Calculations on molybdenum diphosphide (MoP₂) (#12) with DFT (r2SCAN) yield a unscreened plasma energy of free electrons of 2.67 eV, a least unscreened plasma energy over polarisations of 1.88 eV, a lowest plasmon of 22.52 eV, a sunlight absorbed by an opaque piece of 54 %, a daylight through a 10 nm film of 24 % and a width of hyperbolic range of 0.00 eV.

With DFT (r2SCAN), we obtain for Rh₂NdGe₂ (#139) a unscreened plasma energy of free electrons of 4.11 eV, a least unscreened plasma energy over polarisations of 3.38 eV, a lowest plasmon of 14.50 eV, a plasmonic quality −ε1/ε2 at 633 nm of 0.03, a sunlight absorbed by an opaque piece of 45 % and a daylight through a 10 nm film of 33 %.

Calculations on Mn₂Cr₃V (#8) with DFT (r2SCAN) yield a shear modulus of 76.7 GPa, a Young's modulus of 176 GPa, a Poisson ratio of 0.15, a density of 6.51 g/cm³, a hydrostatic bulk modulus of 83.9 GPa and a universal anisotropy index of 0.18.

Calculations on anhydrous magnesium sulfate (MgSO₄) (#63) with DFT (r2SCAN) yield an electrons per atom (filled shells, S 3p) of 1.2, a band centre from the valence band top (filled shells, S 3p) of -6.34 eV, an electrons per atom (filled shells, O 2p) of 5.0 and a band centre from the valence band top (filled shells, O 2p) of -3.04 eV.

Calculations on CdRb₂Cl₂F₂ (#139) with r2SCAN+rVV10 shifted to the HSE06 gap yield an onset of direct absorption at 1 per μm of 5.70 eV, a theoretical onset above band gap of 0.29 eV, an onset of direct absorption at 10 per μm of 6.57 eV, a direct absorption at 589 nm of 0.00 per μm and an efficiency of an ideal solar cell 0.5 μm thick by direct absorption of 0.0 %.

With DFT (r2SCAN), we obtain for orthorhombic Ag2SO4 (Fddd) a hole mass (along a) of 1.7 m_e, a hole mass (along c) of 2.0 m_e and a hole mass (along b) of 3.1 m_e.

Calculations on Ba3In2OsO9 (Immm) with DFT (r2SCAN) yield a resistivity times mean free path along worst axis of 522 ×10⁻¹⁶ Ω m² and a spin polarisation of current of 100 %.

Calculations on Fe₂PrSi₂ (#139) with DFT (r2SCAN) yield an absorption of a small sphere in water (400 to 700 nm) of 16 μm²/μm³ and an absorption of a small sphere in water (700 to 1350 nm) of 7.2 μm²/μm³.

Calculations on OsVLiGe (#216) with DFT (r2SCAN) yield a mean electron mass of 0.64 m_e.

Calculations on AgYO₂ (#62) with DFT (r2SCAN) yield a field gradient Vzz (Ag) of -19.5 ×10²¹ V/m², a field gradient's asymmetry (Ag) of 0.14, a field gradient Vzz (Y) of 5.55 ×10²¹ V/m² and a field gradient's asymmetry (Y) of 0.99.

With DFT (r2SCAN), we obtain for Mg2Pt5Si3 (Cmc21) an electrons per atom (filled shells, Pt 5d) of 9.1, a band centre from the Fermi level (filled shells, Pt 5d) of -4.23 eV, an electrons per atom (filled shells, Si 3p) of 3.0 and a band centre from the Fermi level (filled shells, Si 3p) of -4.96 eV.

Calculations on C8H6N4OS (P-1) with r2SCAN+rVV10 yield a volume of 11 Å³/atom. Experiment gives C8H6N4OS (P-1) a volume of 11.24 Å³/atom (293 K, diffraction).

Calculations on Cu₂Nb (#191) with DFT (r2SCAN) yield a mean Bader charge (Nb) of 0.90 e and a mean Bader charge (Cu) of -0.45 e.

Calculations on Sr2TcH6 (Fm-3m) with DFT (r2SCAN) yield a volume of 13 Å³/atom.

With DFT (r2SCAN), we obtain for ErSi (Cmcm) an elastic constant (C11) of 179 GPa, an elastic constant (C12) of 45.6 GPa, an elastic constant (C13) of 74.1 GPa, an elastic constant (C22) of 223 GPa, an elastic constant (C23) of 27.5 GPa and an elastic constant (C33) of 198 GPa.

With r2SCAN+U shifted to the HSE06 gap, we obtain for CrMn₂SrF₈ (#65) an onset of direct absorption at 1 per μm of 4.93 eV, a theoretical onset above band gap of 1.75 eV, an onset of direct absorption at 10 per μm of 7.67 eV, a direct absorption at 589 nm of 0.00 per μm and an efficiency of an ideal solar cell 0.5 μm thick by direct absorption of 0.1 %.